HSE06 run on In2SbAs (space group F-43m) finished: computed VBM–CBM gap = 0.00 eV [lab value: InAs0.50Sb0.50 (alloy, zinc blende, F-43m): band gap 0.11 eV (film, 5 K, magneto-infrared transmission)]
PBE0@PBE run on 4H-zinc sulfide, P63mc configuration 2 prior to optimization finished: computed minimum direct band gap = 4.206 eV [lab value: band gap 3.85 eV (4H)]
PET-MAD-S 1.6+D3(BJ) (machine-learned potential) run on BaCd2CSe (space group P3m1) finished: cell volume per atom = 23.4 Å^3/atom
PBEsol run on VW4N5 (space group #187) finished: computed VBM–CBM gap = 0.00 eV